{"compound": "SbNS2Cl6", "space_group": "Immm", "lab value": "volume 26.22 Å³/atom (diffraction)", "method": "PET-OMat-S+D3(BJ) (machine-learned potential)", "atomic volume [Å³ per atom]": 25.4}
{"compound": "ordered Mg0.5Hg0.25Zn0.25S", "space_group": "R3m, #160", "method": "MACE-MPA-0 (machine-learned potential)", "atomic volume [Å³ per atom]": 23.4}
{"compound": "AgF6S16Sb", "space_group": "C2/c, #15", "system": "under 2 GPa pressure", "lab value": "AgF6S16Sb (C2/c) at ambient pressure: volume 21.92 Å³/atom (diffraction)", "method": "DFT-LDA", "atomic volume [Å³ per atom]": 18.0}
{"compound": "Pd5Mg", "space_group": "C2/m", "method": "DFT (PBEsol)", "atomic volume [Å³ per atom]": 14.8}
{"compound": "AgPdTi2", "space_group": "Fm-3m, #225", "method": "r2SCAN meta-GGA", "atomic volume [Å³ per atom]": 16.7}
{"compound": "Ni2Ta", "space_group": "Fd-3m, #227", "lab value": "Ni2Ta (I4/mmm): volume 13.11 Å³/atom (diffraction)", "method": "EAM (force field)", "atomic volume [Å³ per atom]": 12.6}
{"compound": "Ba4NiBiO8", "space_group": "Cmmm", "system": "+4.5% uniaxial strain along [001]", "method": "r2SCAN meta-GGA", "atomic volume [Å³ per atom]": 16.4}
{"compound": "AlB2-type CrB2", "space_group": "P6/mmm", "lab value": "volume 7.82 Å³/atom (diffraction)", "method": "HSE06 hybrid DFT", "atomic volume [Å³ per atom]": 7.9}
{"compound": "Ge2Li", "space_group": "R-3m, #166", "method": "DFT-LDA", "atomic volume [Å³ per atom]": 18.4}
{"compound": "GeYZr", "space_group": "I4/mmm, #139", "method": "PET-MAD-S 1.6 (machine-learned potential)", "atomic volume [Å³ per atom]": 23.4}
{"compound": "Cu4Ge", "space_group": "P4/nbm", "method": "r2SCAN meta-GGA", "atomic volume [Å³ per atom]": 13.4}
{"compound": "AuS2Tl", "space_group": "Cmcm, #63", "method": "PET-OMat-S (machine-learned potential)", "atomic volume [Å³ per atom]": 31.3}
{"compound": "AlPt3", "space_group": "Pm-3m, #221", "system": "-1.6% equibiaxial strain in (110)", "method": "SevenNet-0 (machine-learned potential)", "atomic volume [Å³ per atom]": 15.0}
{"compound": "RbSe2Yb", "space_group": "P63/mmc, #194", "method": "PET-OMat-S (machine-learned potential)", "atomic volume [Å³ per atom]": 30.2}
{"compound": "ordered SnWS1.5Se2.5", "space_group": "P3m1, #156", "method": "r²SCAN+rVV10", "atomic volume [Å³ per atom]": 22.4}
{"compound": "CrMo7", "space_group": "P4/mmm, #123", "method": "DFT (PBEsol)", "atomic volume [Å³ per atom]": 14.8}
{"compound": "BaSrPt2Pb6", "space_group": "Amm2", "method": "r²SCAN+SOC", "atomic volume [Å³ per atom]": 29.5}
{"compound": "AgIn3Sb2Te2", "space_group": "P-4m2, #115", "method": "r2SCAN meta-GGA", "atomic volume [Å³ per atom]": 34.7}
{"compound": "Co4Ir", "space_group": "I4/m, #87", "method": "PET-OMat-S (machine-learned potential)", "atomic volume [Å³ per atom]": 11.7}
{"compound": "Sr2NiSi3", "space_group": "P-62m", "method": "DFT (PBEsol)", "atomic volume [Å³ per atom]": 21.3}
{"compound": "KLaNb2O6", "space_group": "C2/m", "method": "r2SCAN meta-GGA", "atomic volume [Å³ per atom]": 18.0}
{"compound": "YPdAu4", "space_group": "R3m", "method": "SevenNet-0 (machine-learned potential)", "atomic volume [Å³ per atom]": 19.6}
{"compound": "rhombohedral Bi2Te3", "space_group": "R-3m", "lab value": "volume 33.87 Å³/atom (diffraction)", "method": "rVV10", "atomic volume [Å³ per atom]": 36.1}
{"compound": "Ta4Re", "space_group": "I4/m", "system": "at 10 GPa", "method": "r2SCAN meta-GGA", "atomic volume [Å³ per atom]": 16.6}